Within r²SCAN, PbSn2ZnTe4 (space group P4mm) is found to have a calculated band gap of 0.00 eV.
ScTaPt4Ga2 (space group P-6m2) (on the lattice of ScTaNi4Ga2) was studied in HSE, where its density of states within about 0.2 eV of the Fermi level equals 0.292 states/eV per atom.
Within r²SCAN, CsOsF6 (space group R-3m) is found to have an electron effective mass of 5.41 electron masses.
Pb2HfSnO6 (space group P4/mmm) was studied in TASK, where its calculated smallest direct gap equals 3.978 eV.
Within r2SCAN+D3(BJ), C6H6In2F2O4 (space group P-1) (under 1 GPa) is found to have a calculated band gap of 3.52 eV.
Within LDA, C7H13ClN2O5 (space group P2_1/c) (applied [001]–[010] shear of +2.4%) is found to have an electron effective mass of 3.69 electron masses.
Within BEEF-vdW, Pb7S3SeTe3 (space group R3m) ((10-10) in-plane biaxial strain of -4.5%) (remark: doubtful: the gap is so narrow that the bands may be crossed or inverted) is found to have a calculated band gap of 0.13 eV.
Ag2Te (space group Cmcm) was studied in B1WC, where its calculated band gap equals 1.02 eV. In the lab, Ag2Te (P21/c) shows a band gap of 0.06 eV.
Within HSE06+D3, C6H9BrN2Se2 (space group C2/c) is found to have a volume of 12.3 Å³ per atom.
Ag7Ni (space group C2/m) was studied in GGA-PBEsol, where its bulk modulus equals 128 GPa.
Within HSEsol, LaFe3O4 (space group Pm-3n) (constrained to the LaAg3O4 lattice) is found to have a calculated band gap of 0.00 eV.
NaCaLuH6 (space group P-6) ((11-20) in-plane biaxial strain of -0.8%) was studied in r²SCAN, where its electron effective mass equals 1.03 electron masses.
Within LDA, MoNi4 (space group I4/m) is found to have a density of states within about 0.2 eV of the Fermi level of 0.986 states/eV per atom.
In2PbC (space group P6_3/mmc) was studied in BEEF-vdW, where its formation energy equals 0.66 eV per atom.
Sc2W (space group I4/mmm) was studied in GGA-PBEsol, where its volume equals 20.4 Å³ per atom.
RbTaCl6 (space group C2/m) was studied in GGA-PBEsol (remark: doubtful: it relaxed to a cell whose proportions differ from the given one's by over 8%), where its bulk modulus equals 11 GPa.
Au2GeTe3 (space group Imm2) was studied in LDA, where its density of states within about 0.2 eV of the Fermi level equals 0.263 states/eV per atom.
SrPdSn4 (space group Cmcm) was studied in PET-OMAD-S (machine-learned potential), where its shear modulus (Hill average) equals 15.04 GPa, its Young's modulus (Hill average) equals 41.48 GPa, its Poisson's ratio (Hill average) equals 0.379, its longitudinal speed of sound in a polycrystal equals 3.225 km/s, its transverse speed of sound in a polycrystal equals 1.425 km/s and its elastic Debye temperature equals 163.8 K.
Sc3Au2Ga4 (space group C2/m) was studied in GGA-PBEsol, where its volume equals 17.8 Å³ per atom.
Within HSE, Ru6PtNi2 (space group P-3m1) (under 1.5 GPa) is found to have a calculated band gap of 0.00 eV.
CaInAlSe4 (space group I-4) was studied in SevenNet-0 (machine-learned potential) (remark: doubtful: it relaxed to a cell whose proportions differ from the given one's by over 8%), where its formation energy equals -1.04 eV per atom.
Within r²SCAN, HfCo4Ge3 (space group I4/mmm) (remark: doubtful: it relaxed to a cell whose proportions differ from the given one's by over 8%) is found to have a formation energy of -0.15 eV per atom.
Within HSE, Hf3NbO8 (space group Cmmm) (-1% uniaxial strain along [001]) (remark: doubtful: a missing or small moment may come from starting with too little spin, or none) is found to have a density of states within about 0.4 eV of the Fermi level of 0.254 states/eV per atom.
pyrochlore Lu2Mn2O7 (under 4 GPa) was studied in HSE, where its magnetic moment equals 0.55 μB per atom. Measurements on Lu2Mn2O7 (Fd-3m) at ambient pressure find a saturation moment per atom of 0.4727 μB (powder, 5 K, magnetization versus field).
Within HSE, Y2ScGaN4 (space group C2/m) is found to have a calculated smallest direct gap of 2.423 eV.
Within PBEsol+SOC, FeCoNi4 (space group C2/m) is found to have a magnetic moment of 1.10 μB per atom.
MgPb3S4 (space group C2/m) was studied in PET-OMat-S (machine-learned potential), where its volume equals 24.8 Å³ per atom.
Within GGA-PBEsol, CaPtGe2 (space group R-3m) is found to have a density of states within about 0.2 eV of the Fermi level of 0.316 states/eV per atom and a mean Fermi velocity of 7.248 10⁵ m/s.
Within GGA-PBEsol, SrAsP (space group Pna2_1) is found to have a hole mass (harmonic mean over directions) of 1.038 m_e.
Within PET-OMat-S (machine-learned potential), RuCoCuAl (space group P4mm) (applied [001]–[110] shear of +4.5%) is found to have an energy relative to the unstrained cell of 10.27 meV/atom and a shear stress of 5.897 GPa.
Within r2SCAN+rVV10, Na2OsCl6 (space group R-3) (-1.5% (0001) biaxial strain, out-of-plane dimension fixed) is found to have a mean distance to the nearest neighbour of 2.428 Å, a shortest distance from Os to its first shell of neighbours of 2.341 Å and a longest distance from Os to its first shell of neighbours of 2.341 Å.
Pb3SnSe3Te (space group Amm2) (-3% biaxial strain in the (001) plane, other dimensions held) was studied in WC, where its energy relative to the unstrained cell equals 22.51 meV/atom and its mean in-plane stress, positive in tension equals -4.379 GPa.